| crystal | space group | system | experimental value | functional | remark | highest phonon wavenumber at q = 0 (without LO–TO splitting) [cm^-1] |
|---|---|---|---|---|---|---|
| PbS2 | R-3m | in the SnS2 lattice | - | rVV10 | without LO-TO splitting | 272 |
| Mg4BeSe2Te3 | Imm2 | - | - | DFT-r2SCAN | without LO-TO splitting | 448 |
| SnGe7C4 | P3m1 | - | - | DFT-PBEsol | without LO-TO splitting | 663 |
| antiperovskite Sr3SnO | - | uniaxial strain ∥ [001]: +1.6%, transverse dimensions constant | - | AM05 | without LO-TO splitting | 242 |
| Sr2Pd | I4/mmm | - | - | AM05 | without LO-TO splitting | 135 |
| SrAg5 | F-43m | P = 0.5 GPa | - | HISS | without LO-TO splitting | 206 |
| Ba2ScAsO6 | Fm-3m | - | - | DFT-r2SCAN | without LO-TO splitting | 722 |
| Cd2STe | Pmn21 | P = 1.5 GPa | - | DFT-r2SCAN | without LO-TO splitting | 278 |
| Mg5O2Te3 | I-4m2 | - | - | DFT-HSE06 | without LO-TO splitting | 469 |
| Na2AcScSe4 | P2/m | - | - | SevenNet-0 (machine-learned potential) | without LO-TO splitting | 198 |
| Ge5Si3 | Pm | +3.6% biaxial strain parallel to (001) | - | MACE-MPA-0 (machine-learned potential) | without LO-TO splitting | 316 |
| RhPdO2 | R-3m | -3% axial strain in the [11-20] direction | unstrained RhPdO2 (delafossite, R-3m): highest zone-centre phonon = 664 cm⁻¹ (A1g, highest of Raman-active modes only, Raman scattering) | PET-OMat-S (machine-learned potential) | without LO-TO splitting | 638 |
| Ba4Cu | Pm-3m | in the Ba4Pt lattice | - | vdW-DF-C09 | without LO-TO splitting | 147 |
| PtSi4C4Sn | P3m1 | +0.5% biaxial strain parallel to (11-20) | - | DFT-r2SCAN | without LO-TO splitting | 904 |
| NbCu2 | I4/mmm | - | - | DFT-r2SCAN | without LO-TO splitting | 225 |
| YBiO2S | P3m1 | - | - | DFT-PBEsol | without LO-TO splitting | 439 |
| BiTe | Fm-3m | - | BiTe (P-3m1): highest zone-centre phonon = 128 cm⁻¹ (film, Raman at room temperature) | DFT (LDA) | without LO-TO splitting | 105 |
| Ti5S2Se6Te2 | P3m1 | +2% biaxial strain parallel to (0001) | - | rVV10 | without LO-TO splitting | 323 |
| MgLa4Cu | P4/mmm | - | - | DFT-PBEsol | without LO-TO splitting | 196 |
| CuO | P42/mmc | uniaxial strain ∥ [100]: -2.4%, transverse dimensions constant | unstrained CuO (monoclinic (tenorite), C2/c): highest zone-centre phonon = 625 cm⁻¹ (powder, 300 K, Raman spectroscopy) | PET-MAD-S 1.6 (machine-learned potential) | without LO-TO splitting | 557 |
| rock-salt InAs | Fm-3m | - | InAs (F-43m): highest zone-centre phonon = 221.8 cm⁻¹ (polycrystal, 295 K, micro-Raman) | HISS | without LO-TO splitting | 107 |
| RbNa2BN2 | I4/mmm | - | - | PET-MAD-S 1.6 (machine-learned potential) | without LO-TO splitting | 1653 |
| GaAlNSb | Pmn21 | - | - | DFT-r2SCAN | doubtful: it relaxed to a cell whose proportions differ from the given one's by over 8%; without LO-TO splitting | 682 |
| NiAs-type ScTe | - | -2% axial strain in the [1-100] direction | - | DFT-PBEsol | without LO-TO splitting | 233 |
| HP1-SiS2 | - | +2.4% axial strain in the [010] direction | unstrained SiS2 (bulk chain structure of edge-sharing tetrahedra, Ibam): highest zone-centre phonon = 630 cm⁻¹ (Raman) | DFT (LDA) | without LO-TO splitting | 590 |
| SiGe | P3m1 | +3% biaxial strain in the (0001) plane | Si0.5Ge0.5 (diamond-type random alloy, Fd-3m): highest zone-centre phonon = 490 cm⁻¹ (film, 300 K, Raman scattering) | DFT-PBEsol | without LO-TO splitting | 392 |
| K2PdF3Br | Amm2 | - | - | DFT-PBEsol | without LO-TO splitting | 513 |
| HfZr5In3N3 | Cm | - | - | DFT-PBEsol | without LO-TO splitting | 528 |
| In5Ga2P5As2 | R3m | -1.5% biaxial strain parallel to (0001) | - | DFT-PBEsol | without LO-TO splitting | 365 |
| Ti2RuZn | P4/mmm | uniaxial strain ∥ [001]: +2%, transverse dimensions constant | - | PET-OMAD-S (machine-learned potential) | without LO-TO splitting | 287 |
| A15 V3Ga | - | - | - | AM05 | without LO-TO splitting | 264 |
| CoRu3 | C2/m | - | - | DFT-PBEsol | without LO-TO splitting | 236 |